First-principles data

As measured, Ga2S3 (α) has a band gap of 3.42 eV (77 K, transmission and reflectivity). Within DFT-PBEsol, Ga2S3 (R-3c) (remark: doubtful) is found to have a computed electronic band gap of 0.57 eV. NaIn (Fd-3m) was studied in DFT-PBE, where its enthalpy of formation equals -0.15 eV atom⁻¹. CsErSe4 (P4/nbm) (+1.6% uniaxial strain along [001]) was studied in DFT-PBEsol (remark: not the ground state), where its magnetic moment per atom equals 0.45 μ_B/atom. ordered Ge$_{0.3125}$Si$_{0.6875}$ (Pm) (+1% biaxial (001) strain at constant perpendicular cell length) was studied in DFT-PBE, where its orientationally averaged effective hole mass (harmonic average) equals 0.151 m₀, its E(ε) − E(0) equals 2.743 meV per atom and its mean biaxial stress (tension positive) equals 1.990 GPa. PbHgS2 (R-3m) was studied in DFT-PBEsol, where its volume equals 22.8 A^3/atom. Experiment gives Mn3Ga (I4/mmm) an ordered moment of 2 μB (powder, for Mn, neutron diffraction). Mn$_3$Ga (Pm-3n) was studied in PW91 (remark: not the ground state; doubtful), where its density of states N(E) averaged over approximately E$_F$ ± 0.2 eV equals 1.368 states/eV per atom, its spin polarization P close to the Fermi level equals 29.56 % and its largest local magnetic moment (spin contribution) equals 0.332 Bohr magnetons. cubic Laves phase ZrIr$_2$ was studied in MACE-MPA-0 (machine-learned potential), where its enthalpy of formation equals -0.68 eV atom⁻¹. Within DFT-PBEsol, W$_2$MoSi$_6$ (C222) (under uniaxial strain of -1% in the [001] direction) (remark: without LO-TO splitting) is found to have a highest optical phonon frequency at Γ of 434 cm^-1.